First-principles data

## LaAuCdCu (space group F-43m), under an applied pressure of 8 GPa
r2SCAN+rVV10 results
calculated band gap: 0.00 eV

## Gd₂Co₂AlAs (space group P4mm)
PET-OMat-S (machine-learned potential) results
bulk modulus: 54 GPa

## rutile SnO₂, (001)-plane biaxial strain: -2%
GLLB-SC results
mean electron mass: 0.23 m_e
lab value: unstrained SnO2 (P42/mnm): electron mass 0.3 m_e (density-of-states)

## Zr₃Si₃N₈ (space group R3), (0001)-plane biaxial strain: -2.4%
DFT (PBEsol) results
calculated smallest direct gap: 2.528 eV

## Ca₂FeTaO₆ (space group P4/mmm)
DFT (PBEsol) results
density of states within about 0.2 eV of the Fermi level: 0.289 states/eV per atom
spin polarisation near the Fermi level: -52.01 %
largest spin moment on one atom: 2.410 μB

## Ba₂CuCrF₈ (space group Fmmm), (100)-plane biaxial strain: +1.5%
DFT (PBE) results
lattice constant a: 8.765 Å
lattice constant b: 8.536 Å
lattice constant c: 11.36 Å
density: 4.239 g/cm³
mean distance to the nearest neighbour: 2.080 Å
shortest distance from F to its first shell of neighbours: 1.938 Å

## SnGeSSe (space group Pm)
rev-vdW-DF2 results
lattice constant a: 4.424 Å
lattice constant b: 3.935 Å
lattice constant c: 11.07 Å
density: 5.208 g/cm³
mean distance to the nearest neighbour: 2.593 Å
β of the conventional cell: 90.09 °

## PbSbO3 (space group Pm-3m)
SCAN results
density of states within about 0.2 eV of the Fermi level: 0.153 states/eV per atom

## Hg2AsI (space group R3m)
PBE+D3(BJ) results
lattice constant a: 4.525 Å
lattice constant c: 22.89 Å
density: 7.400 g/cm³
mean distance to the nearest neighbour: 2.692 Å

## PdNiZn₂ (space group P4/mmm), uniaxial [110] strain of -1.6%
PET-OMat-S (machine-learned potential) results
energy relative to the unstrained cell: -0.254 meV/atom
uniaxial stress, positive in tension: 1.093 GPa

## InGaNAs (space group P3m1)
PET-OMat-S (machine-learned potential) results
remark: without LO-TO splitting
top optical phonon: 507 cm-1

## t-HfO₂
PBE0@PBE results
calculated band gap: 7.14 eV
lab value: HfO2 (monoclinic, P21/c): band gap 5.8 eV

## InGaAs₂ (space group Cm), uniaxial [010] strain of +0.8%
DFT (PBEsol) results
energy relative to the unstrained cell: 0.362 meV/atom
uniaxial stress, positive in tension: 0.599 GPa

## Mn₂HgS₃ (space group P3m1)
MACE-MPA-0 (machine-learned potential) results
volume: 24.0 Å³/atom

## cubic BiF₃
WC results
volume: 11.7 Å³/atom
lab value: volume 12.09 Å³/atom (295 K, diffraction)

## SnSi₄Ge₅ (space group I-4m2), uniaxial [001] strain of -1%
DFT (PBEsol) results
remark: doubtful: the gap is so narrow that the bands may be crossed or inverted
calculated smallest direct gap: 0.098 eV